First-principles data

Crystal & Space group & Case & Functional & Remark & Volume per atom [Å3/atom] & measured \\
\hline
Al$_2$PAs & #160 & -1.5% uniaxial strain along [11-20] & DFT (PBE) & - & 22.0 & - \\
CoNiSi4 & R-3m & -2.4% biaxial strain in the (11-20) plane & PET-OMAD-S (machine-learned potential) & - & 12.3 & - \\
BaSrTi$_2$O$_6$ & #123 & - & r2SCAN meta-GGA & - & 12.3 & - \\
Ba$_3$Fe$_2$O$_6$ & #139 & - & PBE+U & - & 16.0 & - \\
Ga2SbI & P-6m2 & - & DFT-LDA & - & 31.8 & - \\
CoNi$_3$Si$_4$ & #6 & - & DFT (PBE) & - & 12.1 & - \\
MgZnSn$_2$O$_6$ & #146 & at 2 GPa & SevenNet-0 (machine-learned potential) & - & 11.7 & - \\
RuCo2NiSi8 & Pmmm & +1.5% biaxial strain in the (001) plane & PET-OMat-S (machine-learned potential) & - & 13.7 & - \\
Co$_2$PtAl & #47 & -1.6% biaxial strain in the (100) plane & EAM (force field) & - & 13.0 & - \\
MgHgZnTe$_3$ & #156 & - & DFT (PBE) & - & 33.6 & - \\
Ta2Nb2CN3 & P3m1 & - & DFT (PBE) & - & 10.8 & - \\
GaAl3O6 & R3 & +4.5% uniaxial strain along [0001] & DFT (PBEsol) & - & 9.1 & - \\
HoAs & #225 & +1.5% biaxial strain in the (110) plane & DFT (PBEsol) & not the ground state & 24.1 & unstrained HoAs (Fm-3m): volume = 24.00 Å³/atom (diffraction) \\
AuPbO$_2$ & #194 & -0.8% uniaxial strain along [0001] & DFT (PBEsol) & - & 18.2 & - \\
NaLaHf$_2$O$_6$ & #65 & - & revPBE & - & 13.9 & - \\
BiCuCoSn & #156 & - & DFT (PBEsol) & - & 18.3 & - \\
GeSn$_3$O$_4$ & #123 & - & DFT (PBE) & - & 16.2 & - \\
InGaAs2 & P3m1 & +1.6% biaxial strain in the (0001) plane & GFN1-xTB (tight binding) & - & 25.8 & - \\
Zn$_2$SSe & #186 & +2% biaxial strain in the (0001) plane & DFT (PBE) & - & 22.5 & - \\
Sb$_2$SeTe$_2$ & #8 & - & PBE+D3(BJ) & - & 29.2 & Sb2SeTe2 (R-3m): volume = 30.32 Å³/atom (302 K, diffraction) \\
KAsTe$_2$ & #127 & - & r2SCAN meta-GGA & - & 33.5 & - \\
Al4PSb3 & Pmm2 & +2% biaxial strain in the (001) plane & PET-OMat-S (machine-learned potential) & - & 28.1 & - \\
Rh$_3$PtNi$_2$Al$_6$ & #99 & -2.25% biaxial strain in the (001) plane & r2SCAN+rVV10 & - & 12.7 & - \\
ZnN$_4$H$_8$Br$_2$ & #12 & +2% biaxial strain in the (001) plane & DFT (PBEsol) & - & 10.3 & - \\